HfSiO4 [Fmmm] by PBEsol -> volume 23 Å³ per atom; vs expt.: HfSiO4 (I41/amd): volume 10.73 Å³/atom (diffraction)
face-centered cubic silver(111), 7.0 Å film by PBEsol -> surface energy 1.0 J/m²; vs expt.: Ag (Fm-3m): mean surface energy 1.14 J/m² (crystal-vapor)
beta-silicon nitride(0001), 4.4 Å film by PBEsol -> electron affinity 4.7 eV; vs expt.: Si3N4 (amorphous): electron affinity 2.1 eV
SrCu2S2(100) [No. 139], 11.2 Å film by r2SCAN0 -> electron affinity 2.8 eV